* AlFeBi2O6 in R3, No. 146: PBE E_f -1.6 eV/atom
* BiInCo4 in P-6m2, No. 187, under 3 GPa pressure: PET-OMat-S (machine-learned potential) atomic volume 14 Å3/atom
* NbSe2F in Amm2, No. 38, under 8 GPa pressure: PBE atomic volume 24 Å3/atom
* GaScCuO4 in R3m, No. 160: BLYP (remark: doubtful: it includes the strain energy of another functional's geometry) E_f -2.1 eV/atom
* Ga7P2As5 in R3m, No. 160: HSE06 theoretical E_gap 1.6 eV
* In6Se5S, 2D slab, uniaxially strained by +2% along a shortest lattice vector: PBEsol (remark: doubtful) ionization energy 6.0 eV
* MoV2O8, 2D slab: r2SCAN (remark: doubtful) EA 7.2 eV
* Ga3PAs2 in P3m1, +2.25% shear strain between [1-100] and [0001]: PBEsol strain energy 1.446 meV atom⁻¹, shearing stress (τ) 0.946 GPa
* V2NbHfO8 in P2, No. 3: RPBE electronic density of states near the Fermi level (within about 0.4 eV) 0.440 states/eV per atom, spin polarisation in the vicinity of the Fermi level 99.61 %, largest on-site spin moment 1.560 μ_B
* MoSeTe, sheet: PBE (remark: doubtful) EA 4.2 eV
* CoMnV2As2 in R3m, No. 160, -3% equibiaxial strain in (11-20): PET-OMat-S (machine-learned potential) (remark: without LO-TO splitting) maximum zone-center phonon frequency (no LO-TO splitting) 351 cm^-1
* As, 2D slab: vdW-DF-cx EA 3.8 eV
* perovskite CrSrO3: optB88-vdW magnetic moment 0.0 μB/atom
* BaSrTi2O6 in P4/mmm: WC (remark: doubtful: it includes the strain energy of another functional's geometry) E_f -3.2 eV/atom
* TiSi2 in Fm-3m, No. 225: vdW-DF-cx atomic volume 18 Å3/atom [expt.: TiSi2 (Fddd): volume 14.14 Å³/atom (diffraction)]
* Cu2NiCo in Imm2, No. 44: PBEsol electronic density of states near the Fermi level (within about 0.2 eV) 1.068 states/eV per atom, average vF 2.480 10⁵ m/s, spin polarisation in the vicinity of the Fermi level -66.55 %, largest on-site spin moment 1.576 μ_B
* WS2, 2D slab: PBE min. optical phonon freq. at Γ (imag. as negative) 286.8 cm^-1
* ZrHfAl4C5 in R3m, No. 160, -3% equibiaxial strain in (0001): SevenNet-l3i5 (machine-learned potential) strain energy 30.14 meV atom⁻¹, average in-plane stress (tensile positive) -13.94 GPa
* Rh4CoAl3 in P3m1: PET-OMat-S (machine-learned potential) Hill shear modulus 88.40 GPa, modulus of elasticity (Hill average) 227.1 GPa, c11 287.8 GPa, c12 99.80 GPa, c13 113.7 GPa, c33 363.7 GPa
* GeBiGaSe4 in I-4m2, No. 119, under 3 GPa pressure: PBE atomic volume 24 Å3/atom
* VTaN2 in P-6m2, No. 187: LDA electronic density of states near the Fermi level (within about 0.2 eV) 0.108 states/eV per atom
* TaYO4 in P-4m2, No. 115: PBEsol (remark: doubtful) electron effective mass 0.66 mₑ
* ZrFeF6 in Fm-3m, No. 225, cell parameters taken from MnZrF6: PBEsol magnetic moment 0.5 μB/atom
* ZrPbO3 in Pm-3m, No. 221, under 5 GPa pressure: PBE atomic volume 14 Å3/atom [expt.: ZrPbO3 (Pbam) at ambient pressure: volume 14.25 Å³/atom (300 K, diffraction)]
* SbCoO3 in Pnma, No. 62: PBE+U E_f -1.5 eV/atom
* Zn3SeTe2 in P3m1, No. 156: PET-OMat-S+D3(BJ) (machine-learned potential) (remark: without LO-TO splitting) maximum zone-center phonon frequency (no LO-TO splitting) 230 cm^-1
* PbSrZr2O6 in P4/mmm: SCAN (remark: doubtful) harmonic average of the effective mass of holes over crystal directions 1.520 mₑ
* InB2Sb3 in Imm2, No. 44: PET-MAD-S 1.6 (machine-learned potential) Debye temperature derived from elastic moduli 319.7 K
* RuPtGeSi in Pm, No. 6: PET-OMat-S (machine-learned potential) Hill shear modulus 76.86 GPa, modulus of elasticity (Hill average) 201.3 GPa, VRH Poisson's ratio 0.309, isotropic aggregate VP 5.057 km s⁻¹, aggregate shear-wave velocity VS 2.657 km s⁻¹, Debye temperature derived from elastic moduli 357.7 K
* FeRu3Zn2Si2 in I4mm: PBE N(EF) 0.818 states/eV per atom, spin polarisation in the vicinity of the Fermi level -55.57 %, largest on-site spin moment 1.709 μ_B
* RhCo2 in I4/mcm, No. 140: PBEsol calculated density 9.588 g/cm^3, mean NN distance 2.277 Å, lattice constant a 5.600 Å, c-axis length 4.877 Å, mean distance between the rhodium site and the 10 closest atoms 2.477 Å
* C15 Rh2Ca, under 10 GPa pressure: PBEsol atomic volume 16 Å3/atom